Calculated properties

## SnCSi2O8 (C2, No. 5)
DFT-PBE results
density: 3.421 g/cc
average nearest-neighbor distance: 1.566 Å
length of lattice vector a: 6.569 Å
unit-cell edge length b: 6.530 Å
unit cell dimension c: 7.128 Å
lattice parameter β (conventional cell): 90.19 degrees

## Si3GeN4SeO (P1, No. 1), +0.75% biaxial strain parallel to (100)
PBE+D3(BJ) results
remark: doubtful
me*: 0.48 mₑ

## rock-salt GaAs (Fm-3m), on the lattice of AlAs
GFN1-xTB (tight binding) results
bulk modulus B0: 143 GPa
lab value: unstrained GaAs (zincblende, F-43m): bulk modulus 74.8 GPa

## YZr2Ni3Al3 (Imm2, No. 44), +2.4% biaxial strain parallel to (001)
DFT-PBE results
atomic volume: 17.2 Å3/atom

## stannite-type CZTSe, [001] axis strained uniaxially by -1%
PET-OMat-S (machine-learned potential) results
atomic volume: 23.8 Å3/atom
lab value: unstrained Cu2ZnSnSe4 (I-42m): volume 22.93 Å³/atom (diffraction)

## SnSSe (I212121, No. 24)
DFT (LDA) results
calculated direct gap Eg,dir: 1.137 eV

## Hg6Se3TeS2 (P2, No. 3)
DFT-r2SCAN results
me*: 0.37 mₑ

## K2HgTiTe4 (I-42m, No. 121), -4.5% biaxial strain parallel to (001)
DFT-HSE06 results
calculated direct gap Eg,dir: 1.881 eV